Calculated properties

r2SCAN gives Nb$_{6}$ON$_{5}$ [I4/mmm] a density of 7.012 g/cm³, a mean distance to the nearest neighbour of 2.097 Å, a lattice constant a of 6.061 Å, a lattice constant c of 8.296 Å, a mean distance from O to its 4 nearest neighbours of 2.189 Å and a mean distance from N to its 4 nearest neighbours of 2.106 Å. PET-OMat-S (machine-learned potential) gives SmRu$_{2}$Ge$_{2}$ [I4/mmm] a volume of 18.3 Å³ per atom. In the lab, it shows a volume of 17.88 Å³/atom (diffraction).